First-principles data

r2SCAN predicts that rhombohedral Sc$_{5}$In$_{2}$N$_{7}$ [R$\bar{3}$m] (+2.25% isotropic strain within the (0001) plane) has a calculated direct gap E$_{g}$,dir of 2.077 eV. PBEsol gives In2PAs [I-42d] (remark: doubtful: the gap is so narrow that the bands may be crossed or inverted) a calculated direct gap E$_{g}$,dir of 0.078 eV. PBEsol gives CdZnIn4O8 [F-43m] (+1.5% uniaxial strain along [001]) a calculated direct gap E$_{g}$,dir of 1.037 eV. MS2 predicts that rhombohedral SnMgSe$_{2}$ [R$\bar{3}$m] has a calculated direct gap E$_{g}$,dir of 0.648 eV. LDA predicts that InGaBP3 [P3m1] has a calculated direct gap E$_{g}$,dir of 0.213 eV. HSE03 gives trigonal GST147 (+2.4% isotropic strain within the (0001) plane) a calculated direct gap E$_{g}$,dir of 0.285 eV. LDA gives trigonal MgZn$_{5}$Se$_{6}$ [P3m1] (+1.6% biaxial strain parallel to (10$\bar{1}$0), zero out-of-plane strain) a calculated direct gap E$_{g}$,dir of 1.198 eV. PBE+D3(BJ) predicts that Ge2CO2 [I-4m2] (-3% biaxial strain in the (001) plane) has a calculated direct gap E$_{g}$,dir of 1.595 eV. mBJ gives monoclinic ordered PbS$_{0.5}$Se$_{0.5}$ [C2/m] a calculated direct gap E$_{g}$,dir of 1.085 eV. Experimentally, PbS0.5Se0.5 (alloy, Fm-3m) has a band gap of 0.33 eV (300 K). PBE predicts that hexagonal CdZn$_{2}$Te$_{3}$ [P6$_{3}$mc] has a calculated direct gap E$_{g}$,dir of 0.669 eV. HSE06@PBE gives orthorhombic CdHgZnTe$_{3}$ [Imm2] a calculated direct gap E$_{g}$,dir of 1.067 eV. PBE0 predicts that SSeSn4Te2 [P2/m, no. 10] (+3% biaxial strain in the (001) plane, other dimensions held) has a calculated direct gap E$_{g}$,dir of 0.663 eV. PW91 predicts that orthorhombic TiGeO$_{4}$ [Cmmm] (-2% isotropic strain within the (100) plane) has a calculated direct gap E$_{g}$,dir of 1.310 eV. GLLB-SC gives monoclinic Sc$_{2}$GaAlO$_{6}$ [Cm] (at 7.5 gigapascals) a calculated direct gap E$_{g}$,dir of 7.143 eV. HSE06@PBE predicts that rhombohedral GaAlO$_{3}$ [R$\bar{3}$c] has a calculated direct gap E$_{g}$,dir of 4.509 eV. In experiments on GaAlO3 (alloy, R-3c), the band gap is 6.45 eV (film, XPS energy-loss onset). HSE06@PBE predicts that a sheet of ordered MoS$_{1.5}$Te$_{0.5}$ (under an in-plane biaxial strain of -3%) has a calculated direct gap E$_{g}$,dir of 1.979 eV. RPBE predicts that hexagonal GaVC2 [P63mc] has a calculated direct gap E$_{g}$,dir of 0.805 eV. HSE06@PBE gives monoclinic HfSn$_{3}$S$_{8}$ [P2/m] (-0.5% isotropic strain within the (001) plane) a calculated direct gap E$_{g}$,dir of 1.645 eV. PBE+D3(BJ) predicts that AsTaCl8 [P2] has a calculated direct gap E$_{g}$,dir of 2.317 eV. HSE06@PBE predicts that a two-dimensional crystal of GeBiSbTe4 (+1% biaxial strain in its plane) has a calculated direct gap E$_{g}$,dir of 0.875 eV. PBE gives SnSi2O6 [C222] (+1% uniaxial strain along [010]) a calculated direct gap E$_{g}$,dir of 3.329 eV. MS2 gives monoclinic PbHf$_{2}$SiO$_{8}$ [P2] (in the SnHf$_{2}$SiO$_{8}$ lattice) a calculated direct gap E$_{g}$,dir of 2.679 eV. HSE06 gives titanium(IV) oxide-II [Pbcn] (+1% uniaxial deformation along [001]) a calculated direct gap E$_{g}$,dir of 4.255 eV. In the lab, unstrained TiO2 (anatase, I41/amd) shows a smallest direct gap of 3.5 eV. rVV10 gives monoclinic GeSi$_{2}$N$_{4}$ [Cc] (+0.5% isotropic strain within the (010) plane) a calculated direct gap E$_{g}$,dir of 3.067 eV.